Within r2SCAN meta-GGA, a (100) thin film of Ge1 Mg1 Mn1 (approximately 8 Å thick) (remark: doubtful) is found to have a work function of 4.1 eV.

Co4 Pd3 (P3m1, no. 156) was studied in DFT-LDA, where its density of states within about 0.4 eV of the Fermi level equals 1.159 states/eV per atom, its spin polarisation near the Fermi level equals -61.23 % and its largest spin moment on one atom equals 1.901 μB.

ordered Al0.5In0.25Ga0.25P0.75Sb0.25 (Amm2, no. 38) was studied in HSE06 hybrid DFT, where its volume equals 24 Å³ per atom.

the Ge1 Mg1 Sr1(001) surface (Pnma, no. 62) (8.5 Å thin film) was studied in r2SCAN+D3(BJ), where its ionization potential equals 2.4 eV.

A neutral La interstitial in Ag2 Au10 La1 (P-1, no. 2) (supercell size: 26 atoms, reference: pure elements) was studied in GGA-PBEsol, where its formation energy equals 1.6 eV.

Within GGA-PBEsol, O1 Pb2 Ti6 (P-3m1, no. 164) is found to have a density of states within about 0.2 eV of the Fermi level of 0.996 states/eV per atom.

Within r2SCAN+rVV10, a substitutional vanadium impurity at the Cr site in chromium pentafluoride (CrF5) (Pbcm, no. 57) (1 out of 4) is found to have a lattice constant c of 5.479 Å, a mean distance from the doped site to its 4 nearest neighbours of 1.715 Å and a change in volume per atom of 0.501 %.

Ni3Fe (P63/mmc) was studied in GGA-PBEsol, where its lattice constant a equals 4.943 Å and its lattice constant c equals 4.008 Å.

Experimentally, undoped Ga2SeTe2 (defect zincblende with ordered vacancy planes, F-43m) has a band gap of 1.22 eV (optical transmission and reflectance). Within GGA-PBEsol, Bi substituting for Te in Ga2SeTe2 (Cm) (1 in 14) is found to have a computed widest gap near the Fermi level of 0.842 eV and a computed gap between filled and empty levels of 0.000 eV.

Within mTASK, a 2D form of O1 Te1 Zr1 (P4/nmm, no. 129) (2 layers thick) is found to have an ionization potential of 5.3 eV.

Within r2SCAN+D3(BJ), a substitutional Cu impurity at the Mo site in zirconium molybdate (ZrMo2O8) (P-3m1, no. 164) (Cu doping level: 25%) is found to have a lattice constant a of 5.927 Å, a lattice constant c of 5.315 Å, a mean distance from the doped site to its 4 nearest neighbours of 1.792 Å and a change in volume per atom of -5.913 %.

The (101) surface of Ti5Co4Al (P4/mmm) (8.5 Å film) was studied in EAM (force field), where its surface energy equals 1.7 J/m².